{"compound": "RbNiCl3 (rubidium nickel trichloride)", "space_group": "P63/mmc", "method": "SevenNet-l3i5 (machine-learned potential)", "lowest optical phonon at the zone centre (negative if imaginary) [cm⁻¹]": 39.55}
{"compound": "HfMoN2", "space_group": "P-6m2", "method": "PBEsol", "density of states within about 0.2 eV of the Fermi level [states/eV per atom]": 0.276, "mean Fermi velocity [10⁵ m/s]": 2.491}
{"compound": "YMo6S8", "space_group": "R-3", "method": "LAK", "remark": "doubtful: it includes the strain energy of another functional's geometry", "formation energy [eV/atom]": -1.02}
{"compound": "rock-salt yttrium monoantimonide", "method": "LAK", "density of states within about 0.2 eV of the Fermi level [states/eV per atom]": 0.106}
{"compound": "Li2VNbO6", "space_group": "R3", "method": "PBE+U", "hole mass (harmonic mean over directions) [m_e]": 2.345}
{"compound": "ZnO", "space_group": "P42/mnm", "system": "+2% uniaxial strain along [001]", "method": "RPBE", "remark": "without LO-TO splitting", "highest zone-center phonon frequency [cm-1]": 540, "expt.": "unstrained ZnO (P63mc): highest zone-centre phonon = 551.7 cm⁻¹ (single crystal, 10 K, inelastic neutron scattering)"}
{"compound": "Au2PbP2", "space_group": "Cmcm", "method": "r²SCAN", "volume [Å³/atom]": 21.2, "expt.": "volume = 20.64 Å³/atom (diffraction)"}
{"compound": "tetragonal silver gallium disulfide", "method": "MACE-MPA-0 (machine-learned potential)", "volume [Å³/atom]": 22.2, "expt.": "volume = 21.30 Å³/atom (diffraction)"}
{"compound": "cubic potassium tin triiodide", "system": "at 8 GPa", "method": "HSE03", "computed band gap [eV]": 0.00}
{"compound": "WMo3Te8", "space_group": "Imm2", "system": "+1% biaxial strain in the (010) plane", "method": "PBE", "hole mass (harmonic mean over directions) [m_e]": 1.317}
{"compound": "ScAlO3 (scandium orthoaluminate)", "space_group": "R3m", "system": "-1% uniaxial strain along [11-20]", "method": "PBEsol", "remark": "doubtful", "mean electron effective mass [m_e]": 1.52}
{"compound": "HfZrS3Se", "space_group": "P3m1", "method": "r2SCAN+rVV10", "mean electron effective mass [m_e]": 0.58}
{"compound": "LiNbO3-type nickel titanium trioxide", "method": "PBE", "largest spin moment on one atom [μB]": 1.464, "expt.": "NiTiO3 (ilmenite, R-3): ordered moment = 2.25 μB (for Ni)"}
{"compound": "Fe3Co2Pd2", "space_group": "R3m", "system": "-3.6% uniaxial strain along [0001], other dimensions held", "method": "LDA", "mean distance to the nearest neighbour [Å]": 2.403, "shortest distance from Fe to its first shell of neighbours [Å]": 2.307, "longest distance from Fe to its first shell of neighbours [Å]": 2.576}
{"compound": "TiTa2NbCo8", "space_group": "R3m", "method": "MACE-MPA-0 (machine-learned potential)", "shear modulus (Hill average) [GPa]": 73.68, "Young's modulus (Hill average) [GPa]": 199.1, "elastic constant C11 [GPa]": 325.5, "elastic constant C12 [GPa]": 173.8, "elastic constant C13 [GPa]": 168.2, "elastic constant C33 [GPa]": 335.5}
{"compound": "zinc-blende SiGe", "space_group": "F-43m", "method": "PET-MAD-S 1.6 (machine-learned potential)", "shear modulus (Hill average) [GPa]": 47.42, "Young's modulus (Hill average) [GPa]": 118.3, "elastic constant C11 [GPa]": 123.8, "elastic constant C12 [GPa]": 55.05, "elastic constant C44 [GPa]": 58.82}
{"compound": "VNbO4", "space_group": "I-4m2", "system": "spins alternating (001) planes", "method": "PBE", "remark": "doubtful", "density of states within about 0.4 eV of the Fermi level [states/eV per atom]": 0.511}
{"compound": "HfV2TiO8", "space_group": "Cmm2", "method": "PW91", "density of states within about 0.4 eV of the Fermi level [states/eV per atom]": 0.368, "spin polarisation near the Fermi level [%]": 93.37, "largest spin moment on one atom [μB]": 0.991}
{"compound": "fcc elemental rhodium", "system": "at 2.5 GPa", "method": "PBE", "density of states within about 0.2 eV of the Fermi level [states/eV per atom]": 1.348, "mean Fermi velocity [10⁵ m/s]": 5.929}
{"compound": "ZrMn4Al8", "space_group": "I4/mmm", "system": "at 8 GPa", "method": "PBEsol", "computed band gap [eV]": 0.00}
{"compound": "Hf9V3WP", "space_group": "P63/mmc", "method": "PBE", "formation energy [eV/atom]": -0.24}
{"compound": "La3Fe2AlO9", "space_group": "Cmmm", "method": "LAK", "computed band gap [eV]": 0.00}
{"compound": "hexagonal LaH3O3", "method": "MACE-MPA-0 (machine-learned potential)", "volume [Å³/atom]": 10.4}
{"compound": "Cu2TlSe2O10", "space_group": "C2/m", "system": "-1.5% biaxial strain in the (001) plane", "method": "LDA", "remark": "doubtful", "volume [Å³/atom]": 13.1}